Simulation summary

r2SCAN gives CrB-type strontium monosilicide [No. 63] a plasma frequency anisotropy ωp,mid/ωp,max along the principal axes of 0.70, a solar absorption efficiency of a flat surface of 63 %, a daylight transmittance at a film thickness of 10 nm of 33 %, a localised surface plasmon Q factor (−ε1/ε2) for 250 nm light of 0.37, an optical reflectance for 250 nm light of 45 % and a polarised reflectance contrast ΔR at 250 nm of 8 points. r2SCAN+rVV10 predicts that BaGa2SiSe6 [No. 1] has a lattice thermal conductivity along the a axis at 300 K from the Boltzmann transport equation with r2SCAN of 0.86 W/(m·K), a κL along b at 300 K (r2SCAN, phonon BTE) of 0.95 W/(m·K), a c-axis phonon thermal conductivity κph at T = 300 K (Boltzmann transport equation, r²SCAN meta-GGA) of 0.86 W/(m·K), a cutoff MFP giving half of the total lattice thermal conductivity at 300 K by the BTE with the r2SCAN meta-GGA of 17.0 nm, an isotopically pure average lattice thermal conductivity at 300 K (r2SCAN, BTE) of 0.93 W/(m·K) and a proportion of heat-carrying phonon scattering due to four-phonon interactions in an r2SCAN BTE calculation at 300 K of 11.6 %. r2SCAN predicts that the Hf4AlP(310) surface [No. 124] has a surface energy γ of 2.25 J m⁻². r2SCAN gives K2ZrTe3 [P21/c] a mean atomic volume of 37.1 Å3/atom. a photodiode's simulation (drift-diffusion, with HSE06's gap and AMSET on r2SCAN's bands) gives LiCa2CuN2 [P42/mnm] a PD bandwidth of 1.27 GHz, a product of 3 dB bandwidth and QE of 1.27 GHz, a saturation current density J_sat of 81.3 A/cm² and a quantum efficiency at a wavelength of 355 nm of 100 %. evGW0 from r2SCAN gives orthorhombic cadmium diphosphide an Eg^dir (evGW₀) of 2.58 eV. When CdP2 (P43212) is measured, the band gap is 2.02 eV (single crystal, 293 K). r2SCAN gives ThBi [No. 221] a ρ of 11.84 g/cm3, an energy relative to the most stable decomposition products of 87 meV atom⁻¹, a cohesion energy of 4.75 eV atom⁻¹ and an electronic DOS g(EF) of 0.51 per eV per atom. HSE06 gives Ca5Ta4O15 [P-3c1] a magnetization M of 0.00 μ_B/atom. PBEsol predicts that chalcopyrite-type zinc germanium diphosphide (temperature: 300) has a c-axis lattice thermal conductivity at 300 K (BTE, PBEsol) of 40.67 W/(m·K). In the lab, it shows a thermal conductivity of 36 W/(m K) (chalcopyrite, single crystal, along c). r2SCAN gives spinel Y2MgTe4 a mean atomic volume of 35.2 Å3/atom. r2SCAN predicts that Cr3B4 [No. 71] has a mean atomic volume of 8.2 Å3/atom. Experiment gives it a volume of 8.20 Å³/atom (diffraction). an independent-particle absorption spectrum (r2SCAN, shifted to HSE06's gap) predicts that Li5AsSe4Br2 [No. 38] has a calculated optical absorption edge minus bandgap of 0.33 eV, an optical birefringence at 589 nm of 0.121 and an index of refraction n for 589 nm light of 2.37.